{"formula": "Ti-Co compound TiCo5", "sg": "Cm, monoclinic", "case": "-0.75% biaxial strain in the (010) plane", "xc": "MACE-MPA-0 (machine-learned potential)", "cell volume per atom [A^3/atom]": 11.5}
{"formula": "V-Cu-Cd compound VCuCd2", "sg": "P4/mmm, tetragonal", "xc": "DFT-r2SCAN", "remark": "not the ground state; doubtful", "C44 [GPa]": 51.52, "ν (Hill average)": 0.330, "aggregate compressional wave velocity V_P [km s⁻¹]": 4.041, "shear sound speed (polycrystalline) [km s⁻¹]": 2.036, "Debye temperature derived from elastic moduli [K]": 262.8}
{"formula": "Zr-Ru-Ni-Bi compound Zr2RuNiBi2", "sg": "I-42d, tetragonal", "xc": "DFT-HSE06", "calculated VBM–CBM gap [eV]": 0.71}
{"formula": "In6N3P2As", "sg": "Pmm2, orthorhombic", "xc": "MACE-MPA-0 (machine-learned potential)", "cell volume per atom [A^3/atom]": 17.4}
{"formula": "Nb-Ni-Pt compound Nb2NiPt", "sg": "P2/m, monoclinic", "case": "+1.5% biaxial strain in the (001) plane", "xc": "DFT-r2SCAN", "length of lattice vector a [Å]": 5.000, "lattice parameter b [Å]": 2.801, "c lattice constant [Å]": 8.845, "D_calc [g/cm³]": 11.79, "average distance from each atom to its closest neighbor [Å]": 2.656, "smallest first-neighbour distance of niobium [Å]": 2.607}
{"formula": "Ga2In2S3Te", "sg": "Pm, monoclinic", "xc": "PET-OMat-S (machine-learned potential)", "remark": "doubtful: it relaxed to a cell whose proportions differ from the given one's by over 8%", "lowest optical phonon frequency at Γ (imaginary shown as negative) [cm⁻¹]": 46.01}
{"formula": "CdGeMg2O4", "sg": "Pmm2, orthorhombic", "xc": "r²SCAN+rVV10", "median energy of optical excitations [eV]": 4.801}
{"formula": "In7N3Sb2As2", "sg": "P1, triclinic", "case": "at 0.5 GPa", "xc": "DFT-r2SCAN", "length of lattice vector a [Å]": 6.961, "lattice parameter b [Å]": 6.975, "c lattice constant [Å]": 6.999, "D_calc [g/cm³]": 6.344, "average distance from each atom to its closest neighbor [Å]": 2.368, "smallest first-neighbour distance of indium [Å]": 2.203}
{"formula": "Rb4O8ICl3", "sg": "Imm2", "case": "+1% uniaxial strain along [010]", "xc": "DFT-PBEsol", "harmonic average of the effective mass of holes over crystal directions [m₀]": 1.709, "E(ε) − E(0) [meV per atom]": 0.076, "uniaxial stress (tension positive) [GPa]": 0.258}
{"formula": "LiLa2RuO6", "sg": "P21/c", "case": "-2% uniaxial strain along [100]", "xc": "PET-OMat-S+D3(BJ) (machine-learned potential)", "E(ε) − E(0) [meV per atom]": 1.912, "uniaxial stress (tension positive) [GPa]": -2.451}
{"formula": "beta-FeSi2", "case": "at 6 GPa", "xc": "DFT-PBEsol", "cell volume per atom [A^3/atom]": 11.8, "experiment": "FeSi2 (Cmce) at ambient pressure: volume 12.54 Å³/atom (diffraction)"}
{"formula": "Sr-Ca-Ni compound SrCa7Ni4", "sg": "P1, triclinic", "case": "+4.5% biaxial strain in the (100) plane", "xc": "MACE-MPA-0 (machine-learned potential)", "E(ε) − E(0) [meV per atom]": 13.37, "mean biaxial stress (tension positive) [GPa]": 1.470}
{"formula": "BaSrCrNbO6", "sg": "F-43m", "case": "no spin", "xc": "RPA@r²SCAN", "energy relative to the FM-initialized state [meV per Cr atom]": 1378}
{"formula": "TiRuIr2Si5", "sg": "P3m1", "xc": "DFT-r2SCAN", "D_calc [g/cm³]": 7.994, "average distance from each atom to its closest neighbor [Å]": 2.440, "length of lattice vector a [Å]": 4.073, "c lattice constant [Å]": 9.743, "average of the 8 shortest interatomic distances from the Ir site [Å]": 2.487}
{"formula": "Mg2SSe", "sg": "P3m1", "xc": "GW (G0W0 from PBE)", "calculated VBM–CBM gap [eV]": 4.47}
{"formula": "Nb3Si5C8", "sg": "P3m1", "xc": "DFT-PBEsol", "N(E) within ~0.4 eV of E_F [states/eV per atom]": 0.350}
{"formula": "Pb8SiC7", "sg": "P3m1, trigonal", "case": "at 2 GPa", "xc": "r²SCAN+rVV10", "calculated VBM–CBM gap [eV]": 0.00}
{"formula": "CuEuSF", "sg": "P4/nmm, tetragonal", "case": "-1% uniaxial strain along [001]", "xc": "PET-OMat-S (machine-learned potential)", "E(ε) − E(0) [meV per atom]": 0.401, "uniaxial stress (tension positive) [GPa]": -0.736}
{"formula": "RbPtO6I", "sg": "P312", "case": "on the lattice of KPtO6I", "xc": "DFT-PBEsol", "C33 [GPa]": 69.63, "C44 [GPa]": 24.18, "ν (Hill average)": 0.318, "aggregate compressional wave velocity V_P [km s⁻¹]": 4.423, "shear sound speed (polycrystalline) [km s⁻¹]": 2.286, "Debye temperature derived from elastic moduli [K]": 305.1}
{"formula": "Fe2CoPt2Ni3", "sg": "Pmmm", "case": "at 16 GPa", "xc": "revTPSS", "N(E) within ~0.2 eV of E_F [states/eV per atom]": 0.567, "spin polarisation near the Fermi level [%]": -39.61, "largest local magnetic moment (spin contribution) [μ_B]": 2.935}
{"formula": "Nb3Fe2Au", "sg": "P4/mmm", "xc": "DFT-PBEsol", "D_calc [g/cm³]": 10.94, "average distance from each atom to its closest neighbor [Å]": 2.640, "length of lattice vector a [Å]": 2.888, "c lattice constant [Å]": 10.69, "average first-shell bond length around the Nb site [Å]": 2.788}
{"formula": "C16H4F6P2S2", "sg": "P-1, triclinic", "xc": "r²SCAN+D3(BJ)", "calculated VBM–CBM gap [eV]": 1.57}
{"formula": "titanium chromium phosphide TiCrP", "sg": "P-62m, hexagonal", "case": "+1.6% biaxial strain in the (0001) plane", "xc": "MS-B86bl", "N(E) within ~0.2 eV of E_F [states/eV per atom]": 0.503, "E(ε) − E(0) [meV per atom]": 7.811, "mean biaxial stress (tension positive) [GPa]": 6.298}
{"formula": "In4BN4As", "sg": "R3m, rhombohedral", "case": "at 1 GPa", "xc": "DFT-r2SCAN", "reflectance (589 nm) [%]": 30.45, "refractive index at a wavelength of 589 nm": 2.288, "Im(ñ) at 589 nm": 1.532, "refractive index at a wavelength of 193 nm": 1.710, "Im(ñ) at 193 nm": 1.263}